First-principles data

Crystal & Space group & Case & Theory & Remark & Result & measured \\
\hline
NbSe2IBr & P-1 & sheet, 4 layers & HSE06+D3(BJ) & - & ionisation energy 5.7 eV & - \\
MgTiIrAl & F-43m & (110) surface, 13.1 Å film & WC & - & work function 4.1 eV & - \\
Ti4Co7Ge3Si3 & No. 160 & - & LAK & - & electronic density of states near the Fermi level (within about 0.4 eV) 0.742 states/eV per atom & - \\
Y2HfO5 & Cmcm & (001) surface, 5.4 Å film & PBEsol & - & EA 1.5 eV & - \\
NbSn2S4Se2 & No. 12 & 2D sheet, 3-layer stack & r²SCAN+D3(BJ) & - & electronic density of states near the Fermi level (within about 0.2 eV) 0.219 states/eV per atom & - \\
InAlPAs & No. 31 & Sn at the In position (Sn(In)), dopant: Sn, 25% & WC & - & theoretical maximum gap around the Fermi energy 0.616 eV; theoretical gap between the highest occupied and lowest unoccupied levels 0.000 eV & - \\
ZrNiSi & Imm2 & Nb substituting for Zr (site 1 of 2), 1 in 8 & r2SCAN & - & ΔE_sub 0.7 eV & - \\
chalcopyrite CuInSe2 & I-42d & - & PET-OMat-S (machine-learned potential) & - & elastic stiffness coefficient c44 29.29 GPa; Poisson's ratio νH in the Hill approximation 0.332; polycrystalline longitudinal elastic wave velocity vl 3.836 km s⁻¹; shear sound speed (polycrystalline) 1.926 km s⁻¹; Debye temperature derived from elastic moduli 218.9 K & Poisson's ratio = 0.35 (polycrystal, 295 K, from pulse-echo speeds of sound), longitudinal speed of sound = 3.77 km/s (diamond-like, literature experiment), transverse speed of sound = 1.982 km/s (polycrystal, 295 K, ultrasonic pulse-echo), Debye temperature = 218 K (chalcopyrite) \\
KGeH3 (germylpotassium) & No. 31 & neutral Ge vacancy (V(Ge)), 40-atom supercell, elemental reference states & PBEsol & - & E_form 0.9 eV & - \\
Ti4Rh3 & No. 148 & - & HSE12s & - & electronic density of states near the Fermi level (within about 0.4 eV) 0.771 states/eV per atom & - \\
Ir (iridium) & - & film, in (0001) orientation,, t ≈ 13 Å, outermost Ir atoms replaced with Pd & TASK & - & electronic density of states near the Fermi level (within about 0.2 eV) 1.244 states/eV per atom & - \\
NiPt3Si8 & No. 221 & - & r2SCAN & - & electronic density of states near the Fermi level (within about 0.4 eV) 0.278 states/eV per atom & - \\
RhSb & - & film, in (001) orientation,, t ≈ 10 Å, outermost Sb atoms replaced with Ge & r2SCAN & doubtful & electronic density of states near the Fermi level (within about 0.2 eV) 0.502 states/eV per atom & - \\
Cu2InBSe4 & I-4 & Cl substituting for Se, 1 in 20 & r2SCAN & - & a 5.518 Å; lattice parameter c 10.95 Å; average distance from the impurity site to its closest neighbour 1.860 Å; relative variation of the volume per atom 1.204 % & - \\
ordered Ta0.8Nb0.2N & No. 8 & vanadium at the Ta position (site 3 of 4), 1-in-12 replacement & r²SCAN-L & - & electronic density of states near the Fermi level (within about 0.4 eV) 0.072 states/eV per atom & - \\
MgZn3Se2Te2 & No. 8 & P at the Te position (P(Te)) (next to 2 Mg and 2 Zn), dopant: P, 12.5% & r2SCAN & - & a 14.06 Å; unit cell dimension b 4.163 Å; lattice parameter c 7.225 Å; doped-site bond distance d_avg, averaged over the 4 nearest neighbours 2.376 Å; relative variation of the volume per atom -2.436 % & - \\
ZrIrGa5 & No. 123 & Li at the Ga position (Li(Ga)) (12-fold site), 1-in-20 replacement & HSE06 & doubtful & ΔE_sub -0.4 eV & - \\
PtCo2CuAl4 & No. 139 & - & PBEsol & - & magnetic moment 0.2 Bohr magnetons per atom & - \\
Ag2InGaTe4 & I-42m & (100) surface, 9.4 Å film & HISS & - & theoretical electronic band gap 1.3 eV & AgGa0.5In0.5Te2 (alloy, I-42d): band gap = 1.16 eV (film, 295 K, optical absorption edge) \\
(010) Sr2AuCu surface & No. 11 & 8.9 Å thick layer & r2SCAN & - & avg. NN distance rNN 2.876 Å; distance between the top and bottom atomic planes of the slab 6.856 Å; shortest interatomic distance 2.555 Å & - \\
Nb5Bi & No. 12 & Sb at the Bi position (Sb(Bi)), 1-in-4 replacement & r²SCAN+SOC & - & electronic density of states near the Fermi level (within about 0.4 eV) 0.759 states/eV per atom & - \\
Ge3C2 & No. 119 & In at the Ge position (In(Ge)) (site 1 of 4), dopant: In, 8.33% & LDA & - & electronic density of states near the Fermi level (within about 0.4 eV) 0.089 states/eV per atom & - \\
tetragonal strontium molybdate(VI) & - & Rh at the Mo position (Rh(Mo)), dopant: Rh, 12.5% & r²SCAN+rVV10 & - & cell spin magnetic moment 1 μ_B; maximum site-projected spin moment 0.382 μ_B & - \\
Pt5TlAs & No. 123 & neutral As vacancy (V(As)), supercell size: 28 atoms & PBEsol & - & electronic density of states near the Fermi level (within about 0.4 eV) 0.614 states/eV per atom & - \\
Co5Ga6 & No. 71 & - & PBEsol & - & volume 12 Å³ per atom & - \\
(100) Zr2Mo3Ge4 surface & No. 14 & 12.8 Å thick layer & r2SCAN & - & avg. NN distance rNN 2.586 Å; distance between the top and bottom atomic planes of the slab 11.79 Å; shortest interatomic distance 2.469 Å & - \\
B2 TiRu & Pm-3m & Hf substituting for Ru, 1 in 16 & HSE12s & - & electronic density of states near the Fermi level (within about 0.4 eV) 0.364 states/eV per atom & - \\
MoSi3C4 & Cm & (010) surface, 4.6 Å film & HISS & doubtful: it includes the strain energy of another functional's geometry & surface energy 2.3 J/m² & - \\
Ni3AgCu4 & No. 25 & Cd at the Ag position (Cd(Ag)), 1-in-4 replacement & PBEsol & doubtful & cell spin magnetic moment 0.001 μ_B & - \\
(100) YbAu2Si2 surface & No. 139 & 6.4 Å thick layer & HSE06 & doubtful: it includes the strain energy of another functional's geometry & surface energy 1.1 J/m² & - \\
Mg6Cd2Zn4Te9S3 & No. 6 & - & TM & doubtful: it includes the strain energy of another functional's geometry & formation energy -0.6 eV atom⁻¹ & - \\
Cr3Mn3O8 & C2/m & Ta substituting for Cr (site 1 of 2), 1 in 6 & r2SCAN & not the ground state & cell spin magnetic moment 45 μ_B; maximum site-projected spin moment 4.307 μ_B & - \\